Computed values

* cubic ZnCo2Te4 [Fd-3m, no. 227]: DFT (r2SCAN) atomic volume 23.1 Å³ per atom
* rhombohedral Mg3VO4 [R-3m, no. 166]: r2SCAN+U atomic volume 9.5 Å³ per atom
* rhombohedral ordered Ga0.2Al0.8 [R-3m, no. 166]: revTPSS atomic volume 16.3 Å³ per atom
* rhombohedral Y2MgHf6O16 [R-3, no. 148]: DFT (r2SCAN) atomic volume 12.0 Å³ per atom
* tetragonal Li3Pd4Be16Al [I-42m, no. 121]: DFT (r2SCAN) atomic volume 9.6 Å³ per atom
* Ca3LaSi8 [P-3m1]: DFT (r2SCAN) atomic volume 21.3 Å³ per atom
* Pd4Si [Cmmm]: DFT (r2SCAN) atomic volume 15.2 Å³ per atom
* tetragonal AgAuZn2 [I-4m2, no. 119]: DFT (r2SCAN) atomic volume 15.6 Å³ per atom; vs experiment: AgAuZn2 (Fm-3m): volume = 15.60 Å³/atom (diffraction)